## Co2AlGe2 (P-3m1)
DFT (LDA) results
atomic volume: 12.8 Å^3/atom

## AlSb, uniaxial strain ε = +1% along [110]
PET-MAD-S 1.6 (machine-learned potential) results
atomic volume: 29.7 Å^3/atom
measured: unstrained AlSb (F-43m): volume 28.86 Å³/atom (diffraction)

## Rb2HfCl4Br2 (I4/m, tetragonal)
TM results
atomic volume: 29.4 Å^3/atom

## antiperovskite Fe3PtN
OFR2 results
atomic volume: 11.1 Å^3/atom

## Mg2PtAg (Fm-3m, cubic)
DFT-PBEsol results
atomic volume: 16.4 Å^3/atom

## Mg2ZnSSe2 (Imm2)
DFT-PBEsol results
atomic volume: 23.6 Å^3/atom

## ferruccite (NaBF4) (Cmcm), at 3 GPa
r2SCAN+D4 results
atomic volume: 10.6 Å^3/atom
measured: NaBF4 (Cmcm) at ambient pressure: volume 12.11 Å³/atom (diffraction)

## Mo3TiV2C6 (P3m1, trigonal)
DFT-HSE06 results
atomic volume: 9.6 Å^3/atom

## Pb2AlTaO6 (Fm-3m, cubic), -2% biaxial strain parallel to (001)
DFT-PBEsol results
atomic volume: 11.8 Å^3/atom

## La2CaSnO6 (R-3, rhombohedral)
PET-OMAD-S (machine-learned potential) results
atomic volume: 14.6 Å^3/atom

## TiCoAuGa (I-4m2), at 4 GPa
rMS-RPBEl results
atomic volume: 14.2 Å^3/atom

## CdIn2GeSb3As (Cm, monoclinic)
DFT-PBEsol results
atomic volume: 31.1 Å^3/atom

## Pb4CdSTe4 (R-3m, rhombohedral)
CAM-B3LYP results
atomic volume: 32.4 Å^3/atom

## Y2AgO2 (I4/mmm, tetragonal)
DFT-PBEsol results
atomic volume: 17.7 Å^3/atom

## GaAl2P3 (I-4m2, tetragonal), +2% biaxial strain parallel to (001)
PBEsol+D3(BJ) results
atomic volume: 20.4 Å^3/atom

## RaNiBr6 (R-3m, rhombohedral)
DFT-r2SCAN results
atomic volume: 30.0 Å^3/atom